{"compound": "LaOPZn", "space_group": "P4/nmm, No. 129", "system": "-1% isotropic strain within the (100) plane", "method": "GGA-PBE", "hole mass (harmonic mean over directions) [m_e]": 0.410, "energy relative to the unstrained cell [meV/atom]": 1.947, "mean in-plane stress, positive in tension [GPa]": -1.623}
{"compound": "C15 CaPd2", "method": "GGA-PBEsol", "density of states within about 0.2 eV of the Fermi level [states/eV per atom]": 0.570, "shear modulus (Hill average) [GPa]": 44.23, "Young's modulus (Hill average) [GPa]": 116.9, "elastic constant C11 [GPa]": 153.8, "elastic constant C12 [GPa]": 87.06, "elastic constant C44 [GPa]": 53.44}
{"compound": "Co2FeNi3", "space_group": "C2/m, No. 12", "method": "LDA", "remark": "doubtful: it includes the strain energy of another functional's geometry", "formation energy [eV per atom]": 0.00}
{"compound": "AsNb2O10Sb", "space_group": "Pm, No. 6", "method": "GGA-PBEsol", "density of states within about 0.4 eV of the Fermi level [states/eV per atom]": 0.083}
{"compound": "ordered Ga0.2Al0.8As", "space_group": "R3m, No. 160", "method": "PET-OMat-S (machine-learned potential)", "lowest optical phonon at the zone centre (negative if imaginary) [cm⁻¹]": 47.13}
{"compound": "RbRe2O6", "space_group": "Fd-3m", "method": "GGA-PBEsol", "volume [Å³ per atom]": 14.9}
{"compound": "face-centered cubic gold", "method": "GGA-PBE", "density of states within about 0.2 eV of the Fermi level [states/eV per atom]": 0.281, "mean Fermi velocity [10⁵ m/s]": 13.47, "shear modulus (Hill average) [GPa]": 20.66, "Young's modulus (Hill average) [GPa]": 59.22, "elastic constant C11 [GPa]": 163.0, "elastic constant C12 [GPa]": 139.3, "experiment": "shear modulus = 27 GPa (polycrystal, pure, annealed), Young's modulus = 79 GPa, C11 = 186 GPa (fcc), C12 = 157 GPa (fcc, single crystal, 298 K)"}
{"compound": "AsIn3PSb", "space_group": "P3m1, No. 156", "method": "GGA-PBE", "remark": "doubtful: the k-mesh, or the interpolation on it, may be too coarse", "shear modulus (Hill average) [GPa]": 18.83, "Young's modulus (Hill average) [GPa]": 49.70, "elastic constant C11 [GPa]": 71.25, "elastic constant C12 [GPa]": 40.01, "Poisson's ratio (Hill average)": 0.319, "Vickers hardness (empirical estimate) [GPa]": 2.844}
{"compound": "beta-platinum dioxide", "system": "+1.2% isotropic strain within the (001) plane", "method": "GGA-PBE", "energy relative to the unstrained cell [meV/atom]": 3.090, "mean in-plane stress, positive in tension [GPa]": 4.016}
{"compound": "Ti3AlC2 (titanium aluminum carbide 312)", "space_group": "P63/mmc, No. 194", "method": "r²SCAN", "elastic constant C33 [GPa]": 319.8, "elastic constant C44 [GPa]": 130.2, "Poisson's ratio (Hill average)": 0.177, "longitudinal speed of sound in a polycrystal [km/s]": 9.116, "transverse speed of sound in a polycrystal [km/s]": 5.711, "elastic Debye temperature [K]": 803.4, "experiment": "Poisson's ratio = 0.2 (295 K, pulse-echo ultrasound), longitudinal speed of sound = 8.88 km/s (polycrystal, ultrasonic pulse-echo), transverse speed of sound = 5.44 km/s (polycrystal, ultrasonic pulse-echo), Debye temperature = 765 K (312 MAX phase, calorimetric)"}
{"compound": "ordered Mg0.625Zn0.375O", "space_group": "R3m, No. 160", "method": "SevenNet-0 (machine-learned potential)", "volume [Å³ per atom]": 9.9}
{"compound": "CoMnNi2", "space_group": "Pmmm, No. 47", "system": "+1.5% uniaxial deformation along [010], cell otherwise fixed", "method": "GGA-PBE", "density of states within about 0.2 eV of the Fermi level [states/eV per atom]": 0.895, "mean Fermi velocity [10⁵ m/s]": 2.760, "spin polarisation near the Fermi level [%]": -27.64, "largest spin moment on one atom [μB]": 3.221, "energy relative to the unstrained cell [meV/atom]": 2.026, "uniaxial stress, positive in tension [GPa]": 3.817}
{"compound": "ClCo2N", "space_group": "P3m1, No. 156", "method": "AM05", "volume [Å³ per atom]": 12.2}
{"compound": "Ag3In4", "space_group": "Amm2, No. 38", "method": "r²SCAN", "density of states within about 0.2 eV of the Fermi level [states/eV per atom]": 0.342}
{"compound": "Ge4Ni3Pt", "space_group": "Pm, No. 6", "system": "+2.25% isotropic strain within the (100) plane", "method": "MACE-MPA-0 (machine-learned potential)", "volume [Å³ per atom]": 14.9}
{"compound": "Al4B3P7", "space_group": "Cm, No. 8", "method": "GGA-PBE", "remark": "doubtful", "electron effective mass [electron masses]": 0.33}
{"compound": "CaO7Sr2Zr2", "space_group": "I4mm, No. 107", "system": "cell parameters taken from Sr2CaTi2O7", "method": "GGA-PBE", "mean distance to the nearest neighbour [Å]": 2.090, "mean distance from the Zr site to its 6 nearest neighbours [Å]": 1.995}
{"compound": "Co9NbTa2", "space_group": "P4/mmm, No. 123", "system": "under uniaxial strain of +0.75% in the [110] direction", "method": "GGA-PBE", "volume [Å³ per atom]": 12.1}
{"compound": "NbSe4W", "system": "nanosheet, under an in-plane biaxial strain of +1.5%", "method": "r²SCAN", "work function [eV]": 5.54}
{"compound": "Bi2Sb", "space_group": "C2/m, No. 12", "system": "under uniaxial strain of +1% in the [001] direction", "method": "GGA-PBEsol", "remark": "doubtful", "density of states within about 0.2 eV of the Fermi level [states/eV per atom]": 0.111}
{"compound": "NbP (niobium phosphide)", "space_group": "P-6m2, No. 187", "method": "GGA-PBE", "elastic constant C33 [GPa]": 387.7, "elastic constant C44 [GPa]": 182.2}
{"compound": "ScBN2", "space_group": "P3m1", "system": "on the lattice of AlBN2", "method": "HSE03", "calculated smallest direct gap [eV]": 2.676}
{"compound": "Mo2ReS8Ti", "space_group": "Imm2, No. 44", "method": "PBE+D3(BJ)", "volume [Å³ per atom]": 17.3}
{"compound": "NbRu2IrO8", "space_group": "Imm2", "system": "at 5 GPa", "method": "optB88-vdW", "density of states within about 0.4 eV of the Fermi level [states/eV per atom]": 0.469}
{"compound": "InSe", "system": "sheet", "method": "GGA-PBE", "electron effective mass [electron masses]": 0.18}
{"compound": "MnS (manganese(II) sulfide)", "space_group": "Cmc21, No. 36", "method": "r²SCAN", "shear modulus (Hill average) [GPa]": 17.48, "Young's modulus (Hill average) [GPa]": 47.82, "largest spin moment on one atom [μB]": 4.140, "Poisson's ratio (Hill average)": 0.368, "longitudinal speed of sound in a polycrystal [km/s]": 4.974, "transverse speed of sound in a polycrystal [km/s]": 2.276, "experiment": "MnS (Fm-3m): ordered moment = 4.54 μB (for Mn, at 4.2 K, by neutron diffraction)"}
{"compound": "NbW7", "space_group": "Cmmm, No. 65", "method": "MACE-MPA-0 (machine-learned potential)", "volume [Å³ per atom]": 16.3}
{"compound": "Cu3TaSe3S", "space_group": "R3m", "system": "+0.5% biaxial strain in the (11-20) plane", "method": "GGA-PBEsol", "energy relative to the unstrained cell [meV/atom]": 0.188, "mean in-plane stress, positive in tension [GPa]": 0.398}
{"compound": "6H-ZnS", "space_group": "P63mc", "method": "Stillinger-Weber (force field)", "shear modulus (Hill average) [GPa]": 22.19, "Young's modulus (Hill average) [GPa]": 60.91, "elastic constant C11 [GPa]": 110.8, "elastic constant C12 [GPa]": 65.06, "elastic constant C13 [GPa]": 63.16, "elastic constant C33 [GPa]": 111.5, "experiment": "ZnS (phase not stated): Young's modulus = 74 GPa (standard grade); ZnS (β, F-43m): shear modulus = 31.8 GPa (polycrystal)"}
{"compound": "AgCl5Na4", "space_group": "Immm, No. 71", "system": "under uniaxial strain of -1.5% in the [010] direction", "method": "LDA", "remark": "doubtful", "hole mass (harmonic mean over directions) [m_e]": 1.552}
{"compound": "ordered Si0.5Ge0.5", "space_group": "P3m1, No. 156", "system": "pressure: 2 GPa", "method": "GGA-PBEsol", "change in volume [%]": -2.293}
{"compound": "C15 NaPt2", "space_group": "Fd-3m", "method": "PET-OMat-S (machine-learned potential)", "bulk modulus [GPa]": 120}